Calculated properties

Calculations on WMoO$_6$ (P4cc) with r²SCAN yield a volume of 13.6 Å³ per atom. Experimentally, FeB (Pnma) has an ordered moment of 1.1 μB (for Fe, 4 K, magnetisation). Calculations on beta-iron monoboride with PBEsol yield a density of states within about 0.2 eV of the Fermi level of 0.784 states/eV per atom, a spin polarisation near the Fermi level of -76.27 % and a largest spin moment on one atom of 1.176 μB. Calculations on the (11-20) surface of PdNiIn3 (P3m1) (8.9 Å film) with PBEsol yield a surface energy of 1.04 J/m². Calculations on WMoN$_2$ (Pmm2) with LDA yield a density of states within about 0.2 eV of the Fermi level of 0.518 states/eV per atom.